1. 2H-GaSb, Ge atom occupying a Ga lattice site (Ge_{Ga}), doped with 25% germanium: r2SCAN computed occupied-unoccupied gap 0.000 eV
2. low quartz (O2Si), (0001)-oriented surface, d_slab = 7.3 Å: PBE (remark: doubtful: it includes the strain energy of another functional's geometry) surface energy σ 2.22 J/m²; vs measured: O2Si (quartz, P3121): mean surface energy = 0.78 J/m² (powder)
3. monoclinic Cu3Al4 intermetallic in C2/m, neutral Al vacancy defect (v_{Al}) (next to 7 Al and 5 Cu), 35-site supercell, μ_Al at the Al-rich limit: MACE-MPA-0 (machine-learned potential) E_form 0.33 eV
4. Cs2MgCdBr6 in P-3m1, (10-10) surface, 6.6 Å film: r2SCAN E_vac − E_CBM 1.90 eV
5. monoclinic O2Zr in P21/c, (010)-oriented surface, d_slab = 7.8 Å: PBE (remark: doubtful: it includes the strain energy of another functional's geometry) surface energy σ 2.40 J/m²; vs measured: O2Zr (monoclinic, P21/c): mean surface energy = 1.9 J/m² (surface enthalpy, derived from calorimetric data)
6. Ca2MgNi3H9 in P-3m1: MACE-MPA-0 (machine-learned potential) bulk elastic modulus 94 GPa
7. cobalt chloride CoCl2, two-dimensional crystal: PBE lattice constant a 3.551 angstrom, vertical height h between the lowest and highest atoms 2.649 angstrom
8. LiPd in P-6m2, (11-20) surface, 6.9 Å film: LDA (VWN) (remark: doubtful: it includes the strain energy of another functional's geometry) surface energy σ 1.50 J/m²
9. rhombohedral magnesium gallium aluminum oxide Mg2GaAl3O8 in R-3m, neutral Al vacancy defect (v_{Al}), 28-atom cell, chemical potentials of the pure elements: r²SCAN+D3(BJ) E_form 12.79 eV
10. B4SbAs3 in P-43m: LDA bulk elastic modulus 132 GPa
11. orthorhombic Au2MgS4Si in Pmn21, two-dimensional crystal, 2-layer stack: optB86b-vdW (remark: doubtful: it includes the strain energy of another functional's geometry) energy of cleavage 0.42 J/m²
12. cubic lithium sodium silver sulfide Li4Na3AgS4 in P-43m: PBE theoretical density 2.377 g/cm³, mean nearest-neighbor separation 2.653 angstrom, lattice constant a 6.149 angstrom, mean interatomic distance between silver and its 4 nearest neighbouring atoms 2.633 angstrom, mean interatomic distance between sodium and its 4 nearest neighbouring atoms 2.672 angstrom
13. hexagonal Sb3SiZr5 in P63/mcm: LDA cell volume per atom 19.9 Å³/atom
14. PbCdTe2 in R-3m, Bi substituting for Te, 1 in 14: PBE ΔE_sub 1.30 eV
15. monoclinic Ge2Si in C2/c, (001)-oriented surface, film thickness: 6.5 Å, termination: H: r2SCAN centre-to-centre vertical distance between the film's highest and lowest atoms other than hydrogen 3.962 angstrom, closest contact distance among atoms other than hydrogen 2.346 angstrom
16. IrAl3 in Pm-3m, Ni substituting for Ir, 1 in 8: PBEsol lattice constant a 3.840 angstrom, avg. dopant–NN distance (12 neighbors) 2.703 angstrom, ΔV_atom/V_atom -0.394 %
17. tetragonal sodium lanthanum oxide NaLaO2 in I41/amd, (110)-oriented surface, d_slab = 6.8 Å: HSEsol computed band gap 3.15 eV
18. orthorhombic GeO4Si in Cmmm, (100)-oriented surface, d_slab = 12.1 Å: PBE (remark: doubtful: it includes the strain energy of another functional's geometry) surface energy σ 0.98 J/m²
19. W: LDA cell volume per atom 15.4 Å³/atom; vs measured: volume = 15.85 Å³/atom (298 K, diffraction)
20. B20 AlPt in P213, Zn atom occupying an Al lattice site (Zn_{Al}), sublattice concentration 1/16: PBE (remark: doubtful) density of states within about 0.4 eV of the Fermi energy 0.245 states/eV per atom
21. trigonal hafnium oxide HfO2 in P-3m1, two-dimensional crystal, 2-layer stack: HSE06@PBE ionisation energy 9.10 eV
22. monoclinic Li2Au5 intermetallic in C2/m: PET-OMAD-S (machine-learned potential) polycrystalline shear modulus in the Voigt-Reuss-Hill approximation 28.91 GPa, Hill Young's modulus E_H 78.76 GPa
23. Ga3AlO6 in Cm, neutral Ga vacancy (site 3 of 3), 30-atom cell: PBEsol computed widest gap in the density of states around E_F 2.535 eV, computed occupied-unoccupied gap 0.000 eV; vs measured: Al0.5Ga1.5O3 (alloy, monoclinic beta, C2/m): band gap = 5.15 eV (film, XPS energy loss onset)
24. InGaBi2 in P42/nmc, (001) surface, 19.7 Å film: rSCAN (remark: doubtful: it includes the strain energy of another functional's geometry) surface energy σ 0.10 J/m²
25. hexagonal indium sulfide InS in P63/mmc, two-dimensional crystal, 4-layer stack: PBE+D3(BJ) mean nearest-neighbor separation 2.529 angstrom, vertical height h between the lowest and highest atoms 29.41 angstrom, average interlayer distance d 8.079 angstrom
26. triclinic Hf2N8Si3Zr in P1, neutral N vacancy defect (v_{N}) (site 1 of 8), supercell size: 28 atoms: PBEsol net spin magnetic moment per cell 1 μ_B, maximum site-projected spin moment 0.051 μ_B
27. C15b CaMgNi4: LDA density of states within about 0.4 eV of the Fermi energy 0.897 states/eV per atom
28. monoclinic Ru3Rh4 intermetallic in C2/m: PET-OMAD-S (machine-learned potential) polycrystalline shear modulus in the Voigt-Reuss-Hill approximation 192.4 GPa, Hill Young's modulus E_H 474.2 GPa
29. orthorhombic copper gallium aluminum oxide Cu2GaAlO4 in Pnnm: SevenNet-0 (machine-learned potential) (remark: without LO-TO splitting) highest optical phonon frequency at Γ 750 cm⁻¹
30. orthorhombic Ti in Cmcm: LAK density of states within about 0.4 eV of the Fermi energy 0.954 states/eV per atom
31. orthorhombic N5TaTi2VZr in Imm2: PBE ΔE_f -1.40 eV per atom
32. alpha-Cl2Mg, two-dimensional crystal, 3-layer stack: HSE06@PBE computed minimum vertical band gap 7.213 eV; vs measured: bulk Cl2Mg (R-3m): band gap = 7.5 eV (estimated from Cl K X-ray emission and absorption spectra)